DFT results

La₂NiSiTe₆ (P4/mmm, tetragonal) by DFT (PBEsol) -> atomic volume 28 Å3/atom
C15 ZrNi₂ by DFT (PBEsol) -> atomic volume 13 Å3/atom [expt.: volume 13.78 Å³/atom (diffraction)]
Y₂HfGeO₇ (Cm, monoclinic), under 5 GPa by r²SCAN+rVV10 -> atomic volume 12 Å3/atom
GePbCSn (R3m, rhombohedral) by rev-vdW-DF2 -> atomic volume 24 Å3/atom
layered perovskite Sr₂MoO₄ (I4/mmm, tetragonal) by DFT (PBEsol) -> atomic volume 14 Å3/atom
PtAu (R-3m), +1.6% biaxial strain in the (0001) plane by DFT (PBEsol) -> atomic volume 16 Å3/atom
Cd2MnZnTe4 (Cm) by MACE-MPA-0 (machine-learned potential) -> atomic volume 34 Å3/atom
Al₂Ga₂PSb₃ (Amm2, orthorhombic) by PW91 -> atomic volume 28 Å3/atom